First-principles data

With PBE, we obtain for the (10-10) surface of K3BrI2 (space group P-3m1) (17.2 Å film) an ionization energy of 4.65 eV.
With r2SCAN, we obtain for Au_Cu^0 in auricupride (Cu3Au) (supercell size: 32 atoms) a density of states within about 0.4 eV of the Fermi level of 0.274 states/eV per atom.
Calculations on Sc3ZrB2C4 (space group Amm2, No. 38) with LAK yield a computed band gap of 0.00 eV.
With SevenNet-l3i5 (machine-learned potential), we obtain for TiGeO4(001) surface (space group P-42_1m, No. 113) (17.6 Å thick film) a surface energy of 1.91 J/m2.
Calculations on C_N (next to 3 Ge) in Ge3Si3N8 (space group R3, No. 146) (1-in-16 replacement) with PBEsol yield a substitution energy of 2.81 eV.
Calculations on V_Nb^0 in NbTiSi4 (space group Amm2, No. 38) (30-atom cell, chemical potentials of the pure elements) with PW91 (remark: doubtful: it includes the strain energy of another functional's geometry) yield a formation energy of 1.61 eV.
Experiment gives Te (P3121) a volume of 34.00 Å³/atom (diffraction). With PBE, we obtain for Te (space group C2, No. 5) a volume of 35.0 Å³/atom.
Calculations on the (001) surface of HfGeO4 (space group I41/a) (5.2 Å film) with LDA yield an electron affinity of 4.27 eV.